[HSE06+D3] C6H6In2F2O4 [P-1, #2], P = 0.5 GPa: calculated direct gap Eg,dir = 4.414 eV
[LDA] tin zirconium lead oxide Sn2ZrPbO6 [P4mm, #99]: calculated direct gap Eg,dir = 2.305 eV
[r2SCAN] Ti2SSeTe2 [R3m]: calculated direct gap Eg,dir = 0.789 eV
[HSE06] aluminum zirconium titanium oxide Al4ZrTi2O12 [R-3, #148], ε_[11-20] = +3%, uniaxial: calculated direct gap Eg,dir = 4.826 eV
[HSE06] As4Ga3In4Sb3 [R3m, #160], biaxial ε∥ = -2%, (0001) plane: calculated direct gap Eg,dir = 0.495 eV
[HSE06+D3] Sb2Se2Te [R-3m, #166], uniaxially strained by +2% along [0001], zero transverse strain: calculated direct gap Eg,dir = 0.976 eV, ΔE vs. the undeformed cell = 0.771 meV atom⁻¹, uniaxial stress (+ tensile, − compressive) = 0.466 GPa
[HSE06] coesite (SiO2) [C2/c], -1.6% uniaxial strain along [001] (remark: doubtful: a label or description may not fit the structure that was computed): calculated direct gap Eg,dir = 7.898 eV [experimental value: unstrained SiO2 (P42/mnm): optical gap = 8.75 eV (single crystal, 290 K, optical absorption threshold)]
[HSE06] zirconium tin selenide Zr2SnSe6 [C2/m, #12]: calculated direct gap Eg,dir = 1.339 eV, directionally averaged hole effective mass (harmonic mean) = 0.423 m_0
[GLLB-SC] LiAgB2S4 [I-4], +3.38% shear strain between [110] and [001]: calculated direct gap Eg,dir = 3.986 eV
[r2SCAN+rVV10] Kr [Im-3m, #229], P = 3 GPa: calculated direct gap Eg,dir = 8.230 eV [experimental value: Kr (solid, Fm-3m) at ambient pressure: band gap = 11.6 eV (single crystal)]
[HSE12s] magnesium cadmium indium selenide MgCdIn4Se8 [R3m, #160]: calculated direct gap Eg,dir = 0.605 eV
[PBEsol] gallium aluminum phosphide Ga4AlP5 [I-4m2, #119], P = 6 GPa: calculated direct gap Eg,dir = 1.329 eV